According to GGA-PBEsol, sillimanite (Al2SiO5) has a V/N of 10.4 Å3/atom. Experimentally, Al2SiO5 (Pnma) has a volume of 10.35 Å³/atom (diffraction).

At the GGA-PBEsol level, In8PAs7 (space group I-42m) shows a V/N of 27.9 Å3/atom.

According to GGA-PBE, LiCo6P4 (space group P-6m2) has a V/N of 11.2 Å3/atom.

According to GGA-PBEsol, Pb2CGe (space group R3m) has a V/N of 24.6 Å3/atom.

According to LDA, Sn2GeC (space group P-4m2) has a V/N of 21.6 Å3/atom.

At the PET-OMat-S (machine-learned potential) level, Fe2MnPd2Ni3 (space group Pmm2) (remark: not the ground state) shows a V/N of 12.7 Å3/atom.

According to GGA-PBEsol, Cs5RbBr6 (space group P-3m1) has a V/N of 45.4 Å3/atom.

At the GGA-PBEsol level, TaNb2P3 (space group P2/m) shows a V/N of 15.9 Å3/atom.

According to EAM (force field), AgAu4Pd (space group P-6m2) has a V/N of 16.9 Å3/atom.

At the r2SCAN+D3(BJ) level, H (space group Cmmm) (remark: doubtful) shows a V/N of 13.6 Å3/atom.

According to SCAN, RuPdNi2Ge4 (space group Pm) has a V/N of 14.2 Å3/atom.

At the GGA-PBEsol level, NiAs-type MoN (space group P63/mmc) (uniaxial strain ∥ [0001]: +1%) shows a V/N of 9.9 Å3/atom. Measurements on unstrained MoN (P63mc) find a volume of 10.01 Å³/atom (diffraction).

According to GGA-PBEsol, MgZnO2 (space group P-6m2) ((10-10) plane strained biaxially by -0.5%) has a V/N of 11.1 Å3/atom.

At the GGA-PBE level, LiAlTi2O6 (space group Pmm2) shows a V/N of 13.3 Å3/atom.

At the GGA-PBEsol level, InNbTe4 (space group Imma) shows a V/N of 30.1 Å3/atom.

At the GGA-PBE level, Pr3CoNi (space group Pnnm) shows a V/N of 25.2 Å3/atom.